Computed values

Task: estimate the DFT-PBEsol result for ZnV2O4 (I41/amd) (+2% biaxial strain in the (100) plane).
Answer: lattice parameter c 8.562 Å, mass density 5.238 g/cc, mean nearest-neighbour distance 1.969 Å, shortest V–neighbor distance in the first coordination shell 1.999 Å, d_max from V to its first coordination shell 2.040 Å and strain along the (100) plane normal -1.834 %
As measured, unstrained ZnV2O4 (I41/amd) has a = 5.953, c = 8.374 Å (1.8 K, neutron powder diffraction). As measured, unstrained ZnV2O4 (spinel, Fd-3m) has a density of 5.17 g/cm³ (X-ray density).

Q: What does DFT (r2SCAN) give for HfTi4MoSi4 (P4/m) (+1.2% uniaxial strain along [110])?
A: The lattice parameter c is 3.398 Å, the mass density is 6.223 g/cc, the mean nearest-neighbour distance is 2.512 Å, the shortest Ti–neighbor distance in the first coordination shell is 2.557 Å, the d_max from Ti to its first coordination shell is 2.701 Å and the average lateral strain is -0.339 %.

Q: What does DFT (r2SCAN) give for Hf2Ni2Au (P4/mbm) (-1% biaxial strain in the (100) plane)?
A: The lattice parameter c is 3.234 Å, the mass density is 14.24 g/cc, the mean nearest-neighbour distance is 2.556 Å, the shortest Au–neighbor distance in the first coordination shell is 2.730 Å, the d_max from Au to its first coordination shell is 3.234 Å and the strain along the (100) plane normal is 0.880 %.

Task: estimate the DFT (r2SCAN) result for V3Rh2 (C2/c) (remark: doubtful).
Answer: lattice parameter c 6.251 Å

Task: estimate the DFT (r2SCAN) result for Zr2W3TiC6 (P4mm) (+1% biaxial strain parallel to (100)).
Answer: lattice parameter c 13.50 Å, mass density 10.46 g/cc, mean nearest-neighbour distance 2.189 Å, shortest Zr–neighbor distance in the first coordination shell 2.242 Å, d_max from Zr to its first coordination shell 2.324 Å and strain along the (100) plane normal -0.724 %

Q: What does HSE06+D3 give for GeI3 (R-3) (-3% biaxial strain parallel to (10-10))?
A: The lattice parameter c is 22.75 Å, the mass density is 4.226 g/cc, the mean nearest-neighbour distance is 2.496 Å, the shortest I–neighbor distance in the first coordination shell is 2.507 Å, the d_max from I to its first coordination shell is 2.512 Å and the strain along the (10-10) plane normal is 1.472 %.

Q: What does HSE06+D3 give for C2H6O6 (P21/c) (at 1.5 GPa)?
A: The lattice parameter c is 11.51 Å, the mass density is 1.930 g/cc, the mean nearest-neighbour distance is 1.118 Å, the shortest O–neighbor distance in the first coordination shell is 1.003 Å and the d_max from O to its first coordination shell is 1.367 Å.
Measurements on C2H6O6 (P21/c) find a = 6.121, c = 11.89 Å (298 K, powder X-ray diffraction, on the paper's own axes).

Task: estimate the r2SCAN+D3(BJ) result for C14H10Ga2Cl4O4 (P-1) (remark: doubtful: two programs disagree under rVV10).
Answer: lattice parameter c 8.442 Å